Calculated properties

* Cu3HfTa3O11 (space group C2/c): r2SCAN+U formation energy -2.62 eV per atom
* Zn(OH)F (space group P-3m1): HSE06+D3 volume 9.5 Å³ per atom; vs expt.: Zn(OH)F (Pnma): volume = 9.38 Å³/atom (diffraction)
* Ba4Cu3O6(O2) (space group Cmcm, orthorhombic): DFT (r2SCAN) density 5.81 g/cm³, energy above competing phases 50 meV/atom, cohesive energy 4.73 eV/atom
* Sc15Ga5Sn4 (space group Cmcm, orthorhombic): DFT (r2SCAN) calculated band gap 0.00 eV